Simulation summary

1. Ta3VNb2N6 (P31m): PBEsol density 10.89 g/cm³, average nearest-neighbour interatomic distance 2.033 angstrom, a-axis lattice constant 5.139 angstrom, cell parameter along the c axis 5.756 angstrom, average bond length from Ta to its 3 closest atoms 2.100 angstrom, average bond length from V to its 3 closest atoms 1.938 angstrom
2. LuYIr6B2C2 (P-6m2): PBE density 15.26 g/cm³, average nearest-neighbour interatomic distance 2.364 angstrom, a-axis lattice constant 5.391 angstrom, cell parameter along the c axis 6.324 angstrom, average bond length from B to its 6 closest atoms 2.218 angstrom, average bond length from C to its 6 closest atoms 2.218 angstrom
3. ordered Ge0.5Sn2.5N4 (Pm): PBEsol density 5.910 g/cm³, average nearest-neighbour interatomic distance 1.978 angstrom, a-axis lattice constant 8.563 angstrom, cell parameter along the b axis 3.370 angstrom, cell parameter along the c axis 8.679 angstrom, β (conventional cell) 119.2 °
4. NiPt3GeSi3 (Pm): PBE density 11.08 g/cm³, average nearest-neighbour interatomic distance 2.396 angstrom, a-axis lattice constant 5.575 angstrom, cell parameter along the b axis 3.592 angstrom, cell parameter along the c axis 5.992 angstrom, β (conventional cell) 90.08 °
5. Co3NiO6 (R3): PBE density 6.246 g/cm³, average nearest-neighbour interatomic distance 1.900 angstrom, a-axis lattice constant 4.829 angstrom, cell parameter along the c axis 13.09 angstrom, average bond length from Ni to its 6 closest atoms 1.967 angstrom, average bond length from Co to its 6 closest atoms 1.918 angstrom
6. BaSrZrTiO6 (F-43m): PBE density 5.586 g/cm³, average nearest-neighbour interatomic distance 2.179 angstrom, a-axis lattice constant 8.178 angstrom, average bond length from Ti to its 6 closest atoms 1.987 angstrom, average bond length from Zr to its 6 closest atoms 2.102 angstrom
7. Ag2NbAsO6 (R32): r²SCAN density 5.497 g/cm³, average nearest-neighbour interatomic distance 1.859 angstrom, a-axis lattice constant 5.880 angstrom, cell parameter along the c axis 14.51 angstrom, average bond length from As to its 3 closest atoms 1.670 angstrom, average bond length from Nb to its 3 closest atoms 1.806 angstrom
8. In3Al3AsPSb4 (Cm): PBE density 4.658 g/cm³, average nearest-neighbour interatomic distance 2.635 angstrom, a-axis lattice constant 19.16 angstrom, cell parameter along the b axis 4.405 angstrom, cell parameter along the c axis 8.859 angstrom, β (conventional cell) 103.9 °
9. K3NaTe2O6 (P-3): PBEsol density 3.759 g/cm³, average nearest-neighbour interatomic distance 2.147 angstrom, a-axis lattice constant 6.110 angstrom, cell parameter along the c axis 6.717 angstrom, average bond length from K to its 6 closest atoms 2.794 angstrom, average bond length from Na to its 6 closest atoms 2.584 angstrom
10. Co4Al3Fe (Im-3m): PBE density 6.694 g/cm³, average nearest-neighbour interatomic distance 2.467 angstrom, a-axis lattice constant 5.696 angstrom, average bond length from Fe to its 8 closest atoms 2.467 angstrom, average bond length from Al to its 8 closest atoms 2.467 angstrom
11. ordered AlAs0.75P0.25 (P-43m): r²SCAN density 3.381 g/cm³, average nearest-neighbour interatomic distance 2.418 angstrom, a-axis lattice constant 5.632 angstrom, average bond length from P to its 4 closest atoms 2.398 angstrom, average bond length from As to its 4 closest atoms 2.452 angstrom
12. BaSr2Si6N2O12 (P-3): r²SCAN density 3.867 g/cm³, average nearest-neighbour interatomic distance 1.760 angstrom, a-axis lattice constant 7.465 angstrom, cell parameter along the c axis 6.237 angstrom, average bond length from Ba to its 6 closest atoms 2.780 angstrom, average bond length from Sr to its 6 closest atoms 2.749 angstrom
13. Mn2Fe2Ni7Pt5 (I-42m): PBE density 12.88 g/cm³, average nearest-neighbour interatomic distance 2.588 angstrom, a-axis lattice constant 5.266 angstrom, cell parameter along the c axis 14.95 angstrom, average bond length from Ni to its 12 closest atoms 2.631 angstrom, average bond length from Pt to its 12 closest atoms 2.645 angstrom
14. YSc2In2N5 (Imm2): PBE density 6.234 g/cm³, average nearest-neighbour interatomic distance 2.290 angstrom, a-axis lattice constant 3.311 angstrom, cell parameter along the b axis 4.697 angstrom, cell parameter along the c axis 16.39 angstrom, average bond length from Sc to its 6 closest atoms 2.297 angstrom
15. BiSb5Te5Se (P3m1): PBE+D3(BJ) density 6.910 g/cm³, average nearest-neighbour interatomic distance 3.012 angstrom, a-axis lattice constant 4.283 angstrom, cell parameter along the c axis 23.21 angstrom, average bond length from Bi to its 3 closest atoms 2.980 angstrom, average bond length from Sb to its 3 closest atoms 2.998 angstrom
16. Ga6P3SbAs2 (C2): PBE density 4.678 g/cm³, average nearest-neighbour interatomic distance 2.440 angstrom, a-axis lattice constant 12.76 angstrom, cell parameter along the b axis 5.691 angstrom, cell parameter along the c axis 8.075 angstrom, β (conventional cell) 108.6 °
17. ilmenite-type LiNbO3 (R-3): PBE density 4.291 g/cm³, average nearest-neighbour interatomic distance 1.947 angstrom, a-axis lattice constant 5.242 angstrom, cell parameter along the c axis 14.43 angstrom, average bond length from Li to its 6 closest atoms 2.223 angstrom; vs expt.: a = 5.212, c = 14.356 Å (diffraction); LiNbO3 (R3c): density = 4.7 g/cm³ (single crystal, Li-deficient)
18. HfZrSi2O8 (I-4m2): PBEsol density 5.796 g/cm³, average nearest-neighbour interatomic distance 1.713 angstrom, a-axis lattice constant 6.599 angstrom, cell parameter along the c axis 5.972 angstrom, average bond length from Hf to its 8 closest atoms 2.185 angstrom, average bond length from Zr to its 8 closest atoms 2.194 angstrom
19. ellisite (Tl3AsS3): r²SCAN density 6.735 g/cm³, average nearest-neighbour interatomic distance 2.596 angstrom, a-axis lattice constant 9.698 angstrom, cell parameter along the c axis 7.121 angstrom, average S nearest-neighbor distance 2.259 angstrom; vs expt.: density = 7.1 g/cm³ (ellisite, synthetic), a = 9.57, c = 6.99 Å (ellisite, synthetic)
20. La3YN4 (Pm-3m): PBE density 6.566 g/cm³, average nearest-neighbour interatomic distance 2.609 angstrom, a-axis lattice constant 5.218 angstrom, average bond length from La to its 6 closest atoms 2.609 angstrom, average bond length from Y to its 6 closest atoms 2.609 angstrom
21. Ca4SiI2Br2 (P-42m): LDA density 3.082 g/cm³, average nearest-neighbour interatomic distance 2.935 angstrom, a-axis lattice constant 6.902 angstrom, cell parameter along the c axis 6.809 angstrom, average bond length from Br to its 4 closest atoms 3.014 angstrom, average bond length from I to its 4 closest atoms 3.072 angstrom
22. cubic ZnIn2S4 (Fd-3m): PBE density 4.557 g/cm³, average nearest-neighbour interatomic distance 2.469 angstrom, a-axis lattice constant 10.73 angstrom, average bond length from Zn to its 4 closest atoms 2.403 angstrom; vs expt.: density = 4.74 g/cm³ (spinel, prepared at 40 kbar and 670 K, quenched), a = 10.622 Å
23. MgCdZnS3 (Cmc21): PBE density 3.580 g/cm³, average nearest-neighbour interatomic distance 2.429 angstrom, a-axis lattice constant 4.019 angstrom, cell parameter along the b axis 21.08 angstrom, cell parameter along the c axis 6.532 angstrom, average bond length from S to its 4 closest atoms 2.468 angstrom
24. Zn2SO (P-4m2): PBE density 4.678 g/cm³, average nearest-neighbour interatomic distance 2.123 angstrom, average bond length from O to its 4 closest atoms 2.062 angstrom, average bond length from S to its 4 closest atoms 2.306 angstrom
25. Cd2ZrTiO6 (R3): PBEsol density 6.127 g/cm³, average nearest-neighbour interatomic distance 2.029 angstrom, a-axis lattice constant 5.512 angstrom, cell parameter along the c axis 14.21 angstrom, average bond length from Zr to its 6 closest atoms 2.108 angstrom, average bond length from Ti to its 6 closest atoms 1.987 angstrom
26. La4Ag8MgIn3 (Pm-3m): r²SCAN density 7.920 g/cm³, average nearest-neighbour interatomic distance 3.108 angstrom, a-axis lattice constant 7.209 angstrom, average bond length from In to its 8 closest atoms 3.131 angstrom, average bond length from Mg to its 8 closest atoms 3.095 angstrom
27. Fe2CoPt3Ni2 (R3m): PBE density 13.67 g/cm³, average nearest-neighbour interatomic distance 2.554 angstrom, a-axis lattice constant 2.672 angstrom, cell parameter along the c axis 51.46 angstrom, average bond length from Co to its 12 closest atoms 2.629 angstrom, average bond length from Pt to its 12 closest atoms 2.720 angstrom
28. Si3C (Fmm2): LDA density 2.651 g/cm³, average nearest-neighbour interatomic distance 1.912 angstrom, a-axis lattice constant 3.245 angstrom, cell parameter along the b axis 8.907 angstrom, cell parameter along the c axis 8.344 angstrom, average bond length from Si to its 4 closest atoms 2.185 angstrom
29. In3Al3P3Sb2As (Pmm2): PBE density 4.332 g/cm³, average nearest-neighbour interatomic distance 2.525 angstrom, a-axis lattice constant 4.203 angstrom, cell parameter along the b axis 12.91 angstrom, cell parameter along the c axis 5.909 angstrom, average bond length from As to its 4 closest atoms 2.653 angstrom
30. ordered Al0.875Ga0.125 (Fm-3m): r²SCAN density 3.365 g/cm³, average nearest-neighbour interatomic distance 2.826 angstrom, a-axis lattice constant 7.992 angstrom, average bond length from Al to its 12 closest atoms 2.826 angstrom, average bond length from Ga to its 12 closest atoms 2.826 angstrom
31. HfZrBr3Cl5 (P1): PBE+D3(BJ) density 3.870 g/cm³, average nearest-neighbour interatomic distance 2.433 angstrom, a-axis lattice constant 6.294 angstrom, cell parameter along the b axis 6.486 angstrom, cell parameter along the c axis 7.612 angstrom, average Cl nearest-neighbor distance 2.421 angstrom
32. RuOs (C2/m): PBE density 17.25 g/cm³, average nearest-neighbour interatomic distance 2.666 angstrom, a-axis lattice constant 9.853 angstrom, cell parameter along the b axis 2.737 angstrom, cell parameter along the c axis 4.744 angstrom, β (conventional cell) 118.8 °